When GeO4Si [C2, monoclinic] (-4.5% strain along the [001] axis, no transverse cell relaxation) is calculated with HSE06@PBE, the calculated bandgap energy is 6.23 eV. When BiGaGeTe4 [I-4m2, tetragonal] is calculated with PET-OMat-S (machine-learned potential), the formation energy is -0.02 eV atom⁻¹. We ran DFT (PBEsol) on Ge2PbSi [P-4m2, tetragonal] and found that its lowest zone-center optical phonon frequency (negative if imaginary) is 49.81 1/cm. We ran AM05 on Cu2Ge2La [I4/mmm, tetragonal] (under 8 GPa pressure) and found that its mean density of states in a window of roughly ±0.2 eV centred on E_F is 0.260 states/eV per atom. When AgIn [Imma] is calculated with DFT (PBE), the mean density of states in a window of roughly ±0.2 eV centred on E_F is 0.316 states/eV per atom and the average electron speed at the Fermi level is 10.68 10⁵ m/s. When zinc-blende aluminium arsenide [F-43m, cubic] is calculated with DFT-LDA, the ρ_calc is 3.761 g/cm³, the mean distance to the closest neighbouring atom is 2.445 angstrom, the a-axis length is 5.646 angstrom and the average distance from the As site to its 4 nearest neighbors is 2.445 angstrom. Experimentally, it has a density of 3.76 g/cm³ (zincblende, calculated from lattice parameter) and a = 5.64 Å (zincblende (B3)). We ran DFT-LDA on HfSi4TiZr2 [Pmm2, orthorhombic] (under 8 GPa pressure) and found that its atomic volume is 15.4 Å³ per atom. We ran DFT (PBE) on ZnAl [Cm] (-1% biaxial strain in the (001) plane) and found that its mean density of states in a window of roughly ±0.2 eV centred on E_F is 0.325 states/eV per atom, its strain-induced change in total energy is 1.473 meV per atom and its ⟨σ_∥⟩ (tension positive) is -1.175 GPa. When O6ScSn2Ta [Pmm2, orthorhombic] is calculated with LAK (remark: doubtful: it includes the strain energy of another functional's geometry), the formation energy is -2.58 eV atom⁻¹. When MnP-type nickel monosilicide ((001) plane strained biaxially by +3%) is calculated with PET-OMat-S (machine-learned potential) (remark: without LO-TO splitting), the highest phonon wavenumber at q = 0 (without LO–TO splitting) is 389 1/cm. Experimentally, NiSi (Pnma) has a highest zone-centre phonon of 398 cm⁻¹ (film, Raman scattering at room temperature). We ran HSE06@PBE on BaBrClO6 [Cc, monoclinic] ((010) plane strained biaxially by +2.4%) and found that its calculated smallest direct gap is 5.790 eV. We ran DFT-LDA on Fe6GaSb [P-6m2, hexagonal] (ferromagnetic order) and found that its mean density of states in a window of roughly ±0.2 eV centred on E_F is 0.855 states/eV per atom, its spin polarisation of the electronic states near the Fermi level is -29.29 % and its largest atomic spin magnetic moment is 2.146 Bohr magnetons. We ran mBJ on ferroelectric orthorhombic zirconium oxide ((100) plane strained biaxially by +2%) (remark: doubtful) and found that its CBM effective mass is 1.93 m0. We ran MACE-MPA-0 (machine-learned potential) on AuCuHf4 [C2/m, monoclinic] ((001) plane strained biaxially by -3%) and found that its strain-induced change in total energy is 25.03 meV per atom and its ⟨σ_∥⟩ (tension positive) is -6.787 GPa. We ran PET-OMAD-S (machine-learned potential) on hcp elemental cadmium ((0001) plane strained biaxially by -1.5%) and found that its lowest zone-center optical phonon frequency (negative if imaginary) is 36.70 1/cm. We ran DFT (PBE) on PbZnSe2 [R-3m] and found that its ρ_calc is 7.356 g/cm³, its mean distance to the closest neighbouring atom is 2.822 angstrom, its a-axis length is 4.067 angstrom, its lattice constant c is 20.35 angstrom and its average distance from the Se site to its 6 nearest neighbors is 2.906 angstrom.